Crystal & Space group & Case & Method & Remark & Result & measured \\
\hline
TaCrTe₄ & P6̄m2 & - & LDA (VWN) & doubtful: the cells may be in different spin or electronic states, so their differences needn't come from the stated change & DOS within ~0.2 eV of E$_{F}$ 0.865 states/eV per atom & - \\
Bi$_{2}$SeTe$_{2}$ & - & freestanding sheet & PBE & - & effective mass of electrons 0.10 m_e & - \\
orthorhombic Ag$_{3}$CuAu$_{2}$Sn$_{2}$ & No. 38 & - & WC & - & DOS within ~0.2 eV of E$_{F}$ 0.267 states/eV per atom & - \\
monoclinic RbCuH$_{2}$O$_{2}$ & No. 5 & - & PBEsol+D3 & doubtful & harmonic mean of the directional hole effective masses 7.133 m_e & - \\
rhombohedral TiCrC$_{2}$ & No. 166 & +0.5% biaxial strain parallel to (0001) & PET-OMat-S (machine-learned potential) & - & E$_{strained}$ − E$_{unstrained}$ 0.635 meV per atom; average in-plane stress (σ$_{xx}$ + σ$_{yy}$)/2 (tensile > 0) 2.236 GPa & - \\
orthorhombic GaAlN$_{2}$ & No. 31 & under uniaxial strain of -2.4% in the [100] direction & PBE & - & calculated band gap 2.67 eV & - \\
TiMoSeTe3 & - & sheet & PET-OMat-S (machine-learned potential) & - & formation enthalpy -0.51 eV/atom & - \\
lead telluride & - & freestanding sheet, in the unit cell of SnTe & HSE06@PBE & - & valence band maximum below the vacuum level 4.32 eV & - \\
monoclinic Ge$_{4}$S$_{2}$SeTe & No. 6 & -1% biaxial strain parallel to (001) & LDA & doubtful: the gap is so narrow that the bands may be crossed or inverted & calculated band gap 0.08 eV & - \\
delta-tungsten mononitride & - & -1% biaxial strain parallel to (0001) & PBEsol & - & atomic volume 10.0 Å³ per atom & unstrained WN (P-6m2): volume 10.23 Å³/atom (diffraction) \\
Cd3SeTe2 & P-3m1 & at 1.5 GPa & PBE & doubtful & DOS within ~0.2 eV of E$_{F}$ 0.345 states/eV per atom & - \\
monoclinic TaNb$_{2}$W$_{3}$ & No. 12 & - & PET-OMat-S (machine-learned potential) & - & speed of sound (shear waves, polycrystal) 2.120 km/s; Debye temperature from elastic wave velocities 275.9 K & - \\